Simulation summary

When tetragonal GeV2C2Sn in No. 119 is calculated with DFT-HSE06, the magnetic moment per atom is 0.62 μB per atom.
When orthorhombic Fe-Hg compound Fe5Hg in No. 65 is calculated with DFT-PBEsol, the magnetic moment per atom is 2.06 μB per atom.
When tetragonal Co-Pt-Ni compound CoPt3Ni12 in No. 123 is calculated with DFT-r2SCAN, the magnetic moment per atom is 0.75 μB per atom.
When tetragonal lithium iron oxide (LiFeO2) in No. 141 (++−− spin pattern) is calculated with DFT-r2SCAN, the magnetic moment per atom is 0.00 μB per atom.
When Ti2CoCu in P4/mmm is calculated with DFT (LDA), the magnetic moment per atom is 0.00 μB per atom.
We ran HISS on tetragonal barium cobalt platinum nitride (Ba2CoPtN) in No. 123 and found that its magnetic moment per atom is 0.00 μB per atom.
We ran DFT-r2SCAN on hexagonal Mn4GeC2As in No. 187 and found that its magnetic moment per atom is 1.14 μB per atom.
When tetragonal Cr-Fe-Ru compound CrFe2Ru in No. 139 is calculated with BEEF-vdW (remark: doubtful), the magnetic moment per atom is 0.35 μB per atom.
We ran DFT-PBEsol on rhombohedral Fe-Co-In compound Fe4CoIn2 in No. 166 (ε_[0001] = -1.5%, uniaxial) and found that its magnetic moment per atom is 1.44 μB per atom.
When tetragonal UPS in No. 129 is calculated with AM05+U+SOC, the magnetic moment per atom is 0.48 μB per atom. When UPS (P4/nmm) is measured, the saturation moment per atom is 0.3467 μB (5 K, spontaneous moment from easy-axis magnetisation).
We ran OFR2 on monoclinic chromium titanium niobium nitride (CrTi2NbN4) in No. 8 (++− spin pattern) and found that its magnetic moment per atom is 0.10 μB per atom.
When tetragonal Co-Cu-Al compound CoCu2Al3 in No. 123 is calculated with r²SCAN+SOC, the magnetic moment per atom is 0.12 μB per atom.
We ran DFT-r2SCAN on Co5Ir in P4/mmm (-1.5% biaxial strain in the (001) plane, other dimensions held) and found that its magnetic moment per atom is 1.65 μB per atom.
When cubic Np-Co compound NpCo2 in No. 227 is calculated with PBEsol+SOC, the magnetic moment per atom is 0.56 μB per atom.
When C10H24N2NiO6 in C2 (at 3 GPa) is calculated with rVV10, the magnetic moment per atom is 0.05 μB per atom.
We ran DFT-r2SCAN on orthorhombic CdMnSSe in No. 25 (AFM stacking of FM (010) layers) and found that its magnetic moment per atom is 0.00 μB per atom.
When trigonal indium manganese vanadium hydride (InMnVH6) in No. 149 is calculated with DFT-r2SCAN (remark: doubtful: the cell isn't fully relaxed), the magnetic moment per atom is 0.11 μB per atom.
We ran DFT-PBEsol on trigonal Tm2O2Te in No. 164 and found that its magnetic moment per atom is 0.67 μB per atom.
When trigonal Sr3NiAs2O9 in No. 164 is calculated with HSE03, the magnetic moment per atom is 0.13 μB per atom.
We ran DFT-r2SCAN on ScMnAu2 in P4/mmm (remark: not the ground state) and found that its magnetic moment per atom is 1.05 μB per atom.
When α-Sr2CrO4 (++− spin pattern) is calculated with DFT-HSE06, the magnetic moment per atom is 0.10 μB per atom.
When trigonal U2PN2 in No. 164 is calculated with DFT-PBEsol, the magnetic moment per atom is 0.26 μB per atom.
When orthorhombic Nb-Mo-Co-Al compound NbMoCo3Al3 in No. 25 is calculated with DFT-r2SCAN, the magnetic moment per atom is 0.58 μB per atom.
We ran DFT-r2SCAN on rhodochrosite (MnCO3) in No. 167 (ε_[0001] = +2%, uniaxial) and found that its magnetic moment per atom is 0.00 μB per atom.
We ran DFT-r2SCAN on orthorhombic Np-Pt compound NpPt in No. 63 and found that its magnetic moment per atom is 2.06 μB per atom.
We ran PBEsol+SOC on BaFeO2H in P4/mmm and found that its magnetic moment per atom is 0.58 μB per atom.
We ran DFT-PBEsol on orthorhombic Ir-Co-Rh compound Ir2Co3Rh in No. 25 (remark: doubtful: two programs disagree under PBEsol) and found that its magnetic moment per atom is 0.75 μB per atom.
When monoclinic hafnium vanadium oxide (HfVO4) in No. 12 (under biaxial strain of +1.6% in the (001) plane) is calculated with DFT-PBEsol, the magnetic moment per atom is 0.17 μB per atom.
When tetragonal magnesium vanadium oxide (Mg4VO5) in No. 87 (++− spin pattern) is calculated with AM05, the magnetic moment per atom is 0.10 μB per atom.
When alpha-oxygen (O) (initial structure: C2/m) is calculated with DFT-r2SCAN, the magnetic moment per atom is 1.00 μB per atom.
We ran OFR2 on CoNi5Al in I4mm and found that its magnetic moment per atom is 0.57 μB per atom.
When orthorhombic lanthanum copper nitride (La2CuN3) in No. 71 is calculated with DFT-PBEsol, the magnetic moment per atom is 0.04 μB per atom.